{"compound": "AuInO2", "space_group": "R-3m, No. 166", "method": "DFT (r2SCAN)", "softest optical mode frequency at q = 0 (negative if unstable) [cm⁻¹]": 96.55}
{"compound": "Fe2PtNi", "space_group": "Pmmm", "method": "PET-OMat-S (machine-learned potential)", "V/N [Å³ per atom]": 12.7}
{"compound": "La2Y2Sc2O9", "space_group": "P3m1", "system": "on the lattice of La2Y2Lu2O9", "method": "DFT (r2SCAN)", "remark": "doubtful", "directional harmonic mean hole mass ⟨1/m_h*⟩⁻¹ [m_0]": 5.370}
{"compound": "wurtzite CdS", "space_group": "P63mc", "method": "DFT (PBEsol)", "elastic stiffness coefficient c13 [GPa]": 45.39, "elastic stiffness coefficient c33 [GPa]": 95.71, "elastic stiffness coefficient c44 [GPa]": 15.01, "Hill-averaged Poisson ratio": 0.371, "longitudinal acoustic velocity (polycrystalline average) [km/s]": 4.188, "speed of sound (shear waves, polycrystal) [km/s]": 1.893, "measured": "C13 45.67 GPa (B4 (α-ZnS type), 300 K), C33 93.8 GPa (hexagonal, class 6mm), C44 14.87 GPa (hexagonal, single crystal, 298 K), Poisson's ratio 0.364 (isotropic average of measured elastic constants), longitudinal speed of sound 4500 m/s (hexagonal, point group 6mm, single crystal, extensional mode), transverse speed of sound 1800 m/s (hexagonal, point group 6mm, single crystal, shear mode)"}